Computed values

| crystal | space group | case | experiment | functional | remark | result |
|---|---|---|---|---|---|---|
| Heusler Ni2HfAl | Fm-3m | - | formation enthalpy -232.8 kJ/mol, or -0.6032 eV/atom (high-temperature direct synthesis calorimetry) | r²SCANh | - | heat of formation -0.65 eV per atom |
| AlB2-type TaB2 | P6/mmm | - | formation enthalpy -209.3 kJ/mol, or -0.7231 eV/atom (298 K) | MACE-MPA-0 (a learned potential that was trained on PBE), at its own relaxed structure and not DFT's | - | heat of formation -0.67 eV per atom |
| mullite-type BiMn2O5 | - | - | volume 11.59 Å³/atom (diffraction) | BLYP | - | mean atomic volume 12.2 Å³ per atom |
| 3R-silver gallium oxide | - | - | - | PBE0 | - | shear modulus of a randomly oriented polycrystal 48.4 GPa; E_iso 132 GPa; Poisson's ratio of a randomly oriented polycrystal 0.360; elastic stiffness coefficient c11 254 GPa; elastic stiffness coefficient c12 92.7 GPa; elastic stiffness coefficient c13 76.9 GPa |
| OsTe2 (osmium ditelluride) | Pa-3 | - | - | r2SCAN | - | energy of cohesion 4.35 eV per atom |
| PtS | P42/mmc | - | volume 18.36 Å³/atom (diffraction) | r²SCAN-L | - | mean atomic volume 19.0 Å³ per atom |
| YTe3 (yttrium tritelluride) | Cmcm | - | - | MS2 | - | mean atomic volume 29.8 Å³ per atom |
| Ba2YGaTe5 | Cmc2_1 | structure from r2SCAN with the rVV10 vdW correction | band gap 1.08 eV (powder, diffuse reflectance) | r²SCAN0 | - | calculated energy gap 1.88 eV |
| HoNiSb | F-43m | - | - | vdW-DF2 | 4f levels left out | calculated direct band gap 0.84 eV |
| Tl3CuNb2Se12 | P21/c | - | - | AM05 | it relaxed far from the starting structure | cell length a 9.778 Å; lattice constant b 13.630 Å; unit cell dimension c 17.045 Å; angle between the a and c axes 119.28 ° |
| Li2Pd3B | P4332 | - | - | rVV10 | - | heat of formation -0.42 eV per atom |
| monazite europium phosphate | - | - | - | r²SCAN0 | - | m_spin(Eu) 5.93 Bohr magnetons |
| filled skutterudite CeFe4P12 | Im-3 | - | bulk modulus 162 GPa (filled skutterudite, high-pressure X-ray diffraction) | B3LYP | - | compression modulus 144 GPa |
| CuSe3Br | Pmna | - | - | RPBE | it relaxed far from the starting structure | heat of formation -0.11 eV per atom |
| monazite cerium phosphate | - | - | shear modulus 58 GPa (polycrystal), Young's modulus 150 GPa (polycrystal) | r²SCAN+rVV10 | - | shear modulus of a randomly oriented polycrystal 57.4 GPa; E_iso 149 GPa; Poisson's ratio of a randomly oriented polycrystal 0.301; elastic stiffness coefficient c11 267 GPa; elastic stiffness coefficient c12 75.8 GPa; elastic stiffness coefficient c13 74.0 GPa |
| β-manganese sulfide | F-43m | - | - | B3LYP | - | calculated direct band gap 3.75 eV |
| MoI2 (molybdenum diiodide) | Cmce | - | a = 15.803, b = 12.562, c = 12.562 Å (diffraction, on the paper's own axes) | SCAN | - | cell length a 16.487 Å; lattice constant b 12.771 Å; unit cell dimension c 12.745 Å |
| SrCu2O2 | I41/amd | - | band gap 3.3 eV (tetragonal, direct) | HSE06+D3 | - | calculated direct band gap 3.01 eV |
| InF3 (indium fluoride) | R-3c | - | a = 5.41, c = 14.377 Å (diffraction) | r2SCAN | - | cell length a 5.326 Å; unit cell dimension c 14.576 Å |
| K2Hg(CN)4 (potassium tetracyanomercurate) | Fd-3m | - | - | PBE+D3 | - | shear modulus of a randomly oriented polycrystal 2.49 GPa; E_iso 7.11 GPa; Poisson's ratio of a randomly oriented polycrystal 0.426; elastic stiffness coefficient c11 21.1 GPa; elastic stiffness coefficient c12 13.4 GPa; elastic stiffness coefficient c13 13.4 GPa |
| α-molybdenum disilicide | I4/mmm | - | formation enthalpy -134 kJ/mol, or -0.463 eV/atom (298 K) | MACE-MPA-0 (a learned potential that was trained on PBE), at its own relaxed structure and not DFT's | - | heat of formation -0.51 eV per atom |
| α-strontium metatantalate | - | r²SCAN-relaxed geometry | band gap 4.4 eV (orthorhombic) | r²SCAN0 | - | calculated direct band gap 5.95 eV |
| C15 LaPt2 | Fd-3m | - | - | revPBE+D3 | - | magnetization M 0.00 μB/atom |
| SmBiW2O9 | Pnma | r²SCAN-relaxed geometry | - | LC-ωPBE | 4f levels left out | calculated energy gap 9.45 eV |